Li2Ge2O5 in Ccc2 by r2SCAN (remark: doubtful: it includes the strain energy of another functional's geometry) => heat of formation -2.04 eV atom⁻¹
pre-perovskite PbTiO3 by PBE (remark: doubtful: it includes the strain energy of another functional's geometry) => heat of formation -2.28 eV atom⁻¹; vs measured: PbTiO3 (macedonite, P4mm): formation enthalpy = -1198.7 kJ/mol (298.15 K)
ZrSi5N8 in Pm by MACE-MPA-0 (machine-learned potential) => heat of formation -1.05 eV atom⁻¹
ScAgO2 in R3m by PBEsol => heat of formation -2.21 eV atom⁻¹
ordered In0.5Ga1.5O3 in R-3, R-3 order with 12% unlike pairs by PBEsol => heat of formation -1.86 eV atom⁻¹
PbCdSeTe in R3m by r2SCAN (remark: doubtful: it includes the strain energy of another functional's geometry) => heat of formation -0.53 eV atom⁻¹
BaSi in Cmcm by LAK (remark: doubtful: it includes the strain energy of another functional's geometry) => heat of formation -0.40 eV atom⁻¹; vs measured: formation enthalpy = -100.2 kJ/mol (powder, Knudsen effusion vapour pressures)
Mg2Cd2ZnHgTe6 in P1 by r2SCAN => heat of formation -0.66 eV atom⁻¹